When gillespite (BaFeO10Si4) is calculated with BEEF-vdW, Reuss's bound, as under hydrostatic pressure, the bulk modulus is 76 GPa. In experiments on BaFeO10Si4 (P4/ncc), the bulk modulus is 62 GPa (gillespite I (tetragonal), single crystal, isothermal, static compression).
We ran vdW-DF3-opt2 on scheelite-type barium molybdate(VI) and found that its bulk modulus is 64 GPa. In the lab, it shows a bulk modulus of 56 GPa (scheelite, high-pressure synchrotron powder X-ray diffraction).